silver tungsten sulfide Ag$_2$WS$_4$ (I-42m, tetragonal); r²SCAN+rVV10; theoretical smallest direct gap: 1.835 eV
copper cadmium chloride Cu$_2$CdCl$_4$ (P-42m, tetragonal); PBEsol0; theoretical smallest direct gap: 3.102 eV
W2Mo2SSe7 (P3m1); vdW-DF-cx; theoretical smallest direct gap: 0.747 eV
CdYNS (R-3m, rhombohedral); rVV10; theoretical smallest direct gap: 0.573 eV
Ba$_2$TeH$_2$ (P-3m1, trigonal), under 8 GPa pressure; PBEsol; theoretical smallest direct gap: 1.354 eV
silver lead bromide AgPb$_2$Br$_5$ (C2/c, monoclinic); r2SCAN; theoretical smallest direct gap: 2.394 eV
PbLaSbO$_6$ (P312, trigonal), (11-20) plane strained biaxially by -1%; PBEsol; theoretical smallest direct gap: 2.337 eV
H$_5$NBr$_2$ (Imm2, orthorhombic), under 2 GPa pressure; SCAN; theoretical smallest direct gap: 5.305 eV
MgZn5O6 (P-3m1); HSEsol; theoretical smallest direct gap: 3.114 eV
rhombohedral Al$_4$C$_3$, uniaxial strain ∥ [1-100]: -4.5%, transverse dimensions constant; DD-r²SCANH; theoretical smallest direct gap: 3.058 eV
lithium hydride LiH (R3m, rhombohedral), (0001) plane strained biaxially by -1.5%; HSE06; theoretical smallest direct gap: 4.262 eV; elastic strain energy: 1.321 meV per atom; mean in-plane stress (negative in compression): -1.801 GPa
BaBi2O4 (C2/m), +1.2% biaxial strain in the (100) plane; TASK; theoretical smallest direct gap: 3.913 eV
BaMg2O3 (Immm); HSEsol; theoretical smallest direct gap: 4.812 eV
CsCl-type KH (Pm-3m), -2.4% biaxial strain in the (001) plane; HSE06; theoretical smallest direct gap: 4.617 eV; elastic strain energy: 4.332 meV per atom; mean in-plane stress (negative in compression): -1.403 GPa
In2AlGaAs2Sb2 (Pm); HSE06; theoretical smallest direct gap: 0.529 eV; VRH shear modulus G: 31.77 GPa; VRH-averaged elastic modulus E: 80.10 GPa; polycrystalline Poisson's ratio ν (Hill average): 0.261; empirical Vickers hardness estimate: 4.797 GPa; longitudinal wave speed c$_L$ in a polycrystal: 4.339 km/s
InGa2AlP4 (P3m1), on the lattice of InGa2AlAs4; GW (G₀W₀@HSE06); theoretical smallest direct gap: 1.779 eV
potassium yttrium sulfide KYS$_2$ (R-3m, rhombohedral); PBE0-1/3; theoretical smallest direct gap: 5.449 eV
SnSr$_6$GeNF (F-43m, cubic); HSE06; theoretical smallest direct gap: 0.370 eV
Pb5S2Se3 (I4/mmm), -1.5% biaxial strain in the (001) plane; GW (G₀W₀@HSE06); theoretical smallest direct gap: 0.695 eV
yttrium scandium nitride YScN$_2$ (Pmmn, orthorhombic); HSE06; theoretical smallest direct gap: 0.984 eV
NbRhSi (F-43m); HSE06; theoretical smallest direct gap: 1.543 eV
strontium lead selenide SrPbSe$_2$ (R-3m, rhombohedral), with the lattice vectors of CaPbSe$_2$; mBJ; theoretical smallest direct gap: 2.231 eV
HfZnSiO$_5$ (C2/c, monoclinic); LDA; theoretical smallest direct gap: 3.842 eV
barium copper selenide BaCu$_2$Se$_2$ (P-3m1, trigonal), with the lattice vectors of SrCu$_2$Se$_2$; r2SCAN; theoretical smallest direct gap: 1.276 eV [experiment: BaCu2Se2 (Pnma): optical gap = 1.8 eV (roughly, at room temperature, by optical transmission and diffuse reflectance, on a polycrystal)]